GaS (gallium monosulfide) (R-3m), (10-10) in-plane biaxial strain of -2% by vdW-DF -> electron effective mass m* 0.37 mₑ
Li2MgCdP2 (P-4m2) by r2SCAN meta-GGA -> electron effective mass m* 0.32 mₑ
C9H3I2NO2S (C2/c) by DFT-LDA (remark: doubtful) -> electron effective mass m* 4.54 mₑ
SrSe4 (C2/c) by r2SCAN meta-GGA -> electron effective mass m* 0.28 mₑ
Rb3SbSeTe3 (R3m) by rSCAN -> electron effective mass m* 0.60 mₑ
BN (boron nitride) (Fmm2) by N12-SX -> electron effective mass m* 0.46 mₑ
SrSnZr2O6 (R3), at 4 GPa by r2SCAN meta-GGA -> electron effective mass m* 0.78 mₑ
C3H6S (P21/c) by r2SCAN+D3(BJ) (remark: doubtful) -> electron effective mass m* 3.44 mₑ
C7H5Br2NO2 (P-1), uniaxial strain ∥ [001]: +3% by HSE06+D3(BJ) (remark: doubtful) -> electron effective mass m* 6.02 mₑ
BiSbSe4 (P-1) by HSE06+D3 -> electron effective mass m* 0.21 mₑ
In2O3 (diindium trioxide) (Pbcn), sheared by +3.6% between the [001] and [010] axes by DFT-LDA -> electron effective mass m* 0.14 mₑ [observed: unstrained In2O3 (Ia-3): electron mass 0.3 m_e (density-of-states)]
ZnO (P3m1), +1.2% biaxial strain in the (0001) plane by BLYP -> electron effective mass m* 0.15 mₑ [observed: unstrained ZnO (P63mc): electron mass 0.3 m_e]
C10H9BrClNO2 (P21), at 8 gigapascals by r2SCAN+rVV10+SOC (remark: doubtful: the cell isn't fully relaxed) -> electron effective mass m* 2.01 mₑ
CsLuCl2Br2 (R3m), at 0.5 gigapascals by DFT (PBEsol) (remark: doubtful) -> electron effective mass m* 1.44 mₑ
Na2Ta2Se3S (P3m1), -1% biaxial strain in the (0001) plane by DFT (PBEsol) -> electron effective mass m* 0.44 mₑ
AuInGeSe2S2 (C2), uniaxial strain ∥ [100]: -1.6% by GLLB-SC -> electron effective mass m* 0.15 mₑ
Pb2HgS2I2 (C2/m) by rev-vdW-DF2 -> electron effective mass m* 0.34 mₑ
Ti3Pt2NiSi3 (P3m1) by SCAN -> electron effective mass m* 1.88 mₑ
SiC (carborundum) (P3m1), ε = +2% along [1-100], all other strain components zero by DFT-LDA -> electron effective mass m* 0.35 mₑ [observed: unstrained SiC (phase not stated): electron mass 0.6 m_e]
InSnO3 (P-31m) by r2SCAN+D3(BJ) -> electron effective mass m* 0.23 mₑ
C14H8S2 (P21/c) by r2SCAN+D3(BJ) (remark: doubtful: two programs disagree under rVV10) -> electron effective mass m* 2.32 mₑ
BaMg2Si2O7 (C2/c), uniaxial strain ∥ [100]: +2% by r2SCAN meta-GGA -> electron effective mass m* 0.43 mₑ
Mg7S5SeTe (R3m) by r2SCAN meta-GGA -> electron effective mass m* 0.27 mₑ
ZnAl2SnN4 (Pm) by DFT (PBEsol) -> electron effective mass m* 0.17 mₑ
Mg2CdZnO4 (Pm) by r2SCAN meta-GGA -> electron effective mass m* 0.28 mₑ
Pb4GeSe5 (I4) by r2SCAN meta-GGA -> electron effective mass m* 0.26 mₑ
Cs3TaO4 (Imm2) by LDA+U -> electron effective mass m* 0.49 mₑ
Mg4Mo3WN8 (Imm2), -3% biaxial strain in the (001) plane, other dimensions held by DFT (PBEsol) -> electron effective mass m* 0.57 mₑ
TiSi4C5 (R3m) by GFN1-xTB (tight binding) -> electron effective mass m* 1.42 mₑ
α-Ga2O3 (R-3c), +1.2% biaxial strain in the (10-10) plane by HSE06 hybrid DFT -> electron effective mass m* 0.25 mₑ [observed: Ga2O3 (alpha (corundum, rhombohedral), R-3c): electron mass 0.316 m_e (film, along c, infrared ellipsometry)]
LiNbRhTl (F-43m) by rSCAN -> electron effective mass m* 0.35 mₑ
C10H24P2O4 (C2/m), -2% uniaxial strain along [001] by rVV10 -> electron effective mass m* 2.33 mₑ